According to DFT-HSE06, Ra2ZrO4 (space group I4/mmm) has a calculated smallest direct band-gap energy E<sub>g</sub>,dir of 4.75 eV, a mass density of 8.13 g/cm3 and a formation energy with respect to competing phases of -14 meV per atom. At the r2SCAN+rVV10 level, copper manganese arsenide (space group Pnma) shows a mass density of 7.17 g/cm3, a formation energy with respect to competing phases of 51 meV per atom and a cohesive energy of the solid of 3.81 eV/atom. At the DFT-r2SCAN level, CsNaS (space group P6<sub>3</sub>/mmc) shows a shear modulus G of 13 GPa and a Young's modulus E of 32 GPa. At the r2SCAN+rVV10 level, PtSnF<sub>8</sub> (space group C2) shows a volume of 12.1 A^3/atom. According to DFT-r2SCAN, bismuth oxide fluoride (space group Pbcm) has a mass density of 9.16 g/cm3 and a cohesive energy of the solid of 3.95 eV/atom. When BiOF (E0_1 type, P4/nmm) is measured, the density is 9.1 g/cm³. According to r2SCAN+rVV10, MgFe2O4 (space group Cmcm) has a magnetic moment per atom of 0.00 μB/atom. In experiments on MgFe2O4 (spinel, Fd-3m), the saturation moment per atom is 0.157 μB (0 K). According to DFT-PBEsol, PrMg<sub>5</sub>Pt<sub>3</sub> (space group Amm2) has an E<sub>f</sub> of -0.69 eV/atom. According to r2SCAN+rVV10, RbZn<sub>4</sub>AsP<sub>2</sub> (space group P4/mmm) has a magnetic moment per atom of 0.00 μB/atom. At the r2SCAN+U level, LaAc3Fe4O12 (space group Pm) shows a magnetic moment per atom of 0.00 μB/atom. According to an independent-particle absorption spectrum (r2SCAN, shifted to HSE06's gap), calcium pentafluoroaluminate (space group Pnma) (gap: HSE06, wavelength: 589, thickness: 500) has an Abbe coefficient of 124.0. According to DFT-r2SCAN, Nb<sub>3</sub>MnP<sub>4</sub> (space group P-3m1) has a magnetic moment per atom of 0.00 μB/atom. According to DFT-r2SCAN, SrPbLu<sub>2</sub>O<sub>6</sub> (space group R3) has a magnetic moment per atom of 0.00 μB/atom. According to r2SCAN+U, Rb<sub>3</sub>FeO<sub>4</sub> (space group Imm2) has a largest local moment of 2.34 μB, a net magnetization of 0.21 T and an energy gain of the FM state over the most stable alternative spin configuration of 1.3 meV per magnetic atom. According to r2SCAN+U, HeFe<sub>2</sub>F<sub>6</sub> (space group Fm-3m) has a largest local moment of 4.08 μB, a net magnetization of 0.00 T and an energy gain of the FM state over the most stable alternative spin configuration of -173 meV per magnetic atom. At the DFT-r2SCAN level, Cs<sub>2</sub>CuO<sub>2</sub> (space group I4/mmm) shows a mass density of 4.57 g/cm3, a formation energy with respect to competing phases of 39 meV per atom and a cohesive energy of the solid of 3.31 eV/atom. According to DFT-r2SCAN, K<sub>4</sub>V<sub>5</sub>O<sub>14</sub> (space group C2) has a volume of 16.2 A^3/atom. According to DFT-r2SCAN, Lu<sub>2</sub>Au<sub>2</sub>In (space group P4<sub>2</sub>/mnm) has a magnetic moment per atom of 0.00 μB/atom. At the DFT-r2SCAN level, NaZn<sub>2</sub>InS<sub>4</sub> (space group R-3m) shows an ε<sub>∞</sub> (r2SCAN) of 5.37. According to r2SCAN+U, MnPtF<sub>6</sub> (space group Fm-3m) has an E<sub>AFM</sub> − E<sub>FM</sub> at the same geometry of -21.5 meV per magnetic atom, a change in ferromagnetic stabilization energy per 1% increase in volume of 1.70 meV per magnetic atom, a (V_↑↑ − V_↑↓)/V_↑↓ of 0.26 %, a FM/AFM ratio of local magnetic moment magnitudes of 1.04, a relative decrease in the AFM stabilization energy for a 1% volume expansion of 7.9 % and an E(FM) − E(AFM) with both orders on one fixed structure of 22 meV per magnetic atom. According to DFT-PBE, Li2Pt (space group P6/mmm) has a volume of 13.6 A^3/atom. In the lab, it shows a volume of 13.46 Å³/atom (diffraction). At the DFT-r2SCAN level, FeCoAl (space group Cmmm) shows a largest local moment of 2.87 μB, a net magnetization of 1.17 T, a Fermi-level spin polarization magnitude of 17 % and an energy gain of the FM state over the most stable alternative spin configuration of 12 meV per magnetic atom. At the DFT-r2SCAN level, TaNF (space group Cc) shows a magnetic moment per atom of 0.00 μB/atom. At the r2SCAN+U level, caesium diuranate (space group C2/m) shows a calculated energy gap of 2.16 eV. According to r2SCAN+U, InTaF<sub>6</sub> (space group R-3) has a mass density of 5.23 g/cm3. At the r2SCAN+rVV10 level, NdPbSb<sub>3</sub> (space group C2/m) shows an E<sub>f</sub> of -0.56 eV/atom. According to DFT-r2SCAN, LaPdIn (space group P-62m) has a volume of 24.2 A^3/atom. According to DFT-r2SCAN, Na<sub>5</sub>InO<sub>4</sub> (space group P-4m2) has an E<sub>f</sub> of -1.52 eV/atom. According to r2SCAN+rVV10, Ba<sub>2</sub>AgFeS<sub>4</sub> (space group P2<sub>1</sub>/m) has an E<sub>f</sub> of -1.48 eV/atom. At the DFT-r2SCAN level, Fe3Ga3O6(BO3)2 (space group P21/m) shows a calculated smallest direct band-gap energy E<sub>g</sub>,dir of 1.81 eV. At the DFT-PBE level, potassium yttrium tetrafluoride (space group I4<sub>1</sub>/amd) shows a volume of 15.5 A^3/atom. Measurements on KYF4 (P32) find a volume of 16.39 Å³/atom (293 K, diffraction). At the DFT-r2SCAN level, LuMnSn (space group P4/nmm) shows a mass density of 8.60 g/cm3, a cohesive energy of the solid of 4.08 eV/atom and a total DOS at the Fermi energy of 0.395 per eV per atom. According to DFT-r2SCAN, HfAuAl (space group P63mc) (no spin) has an E<sub>f</sub> of -0.57 eV/atom.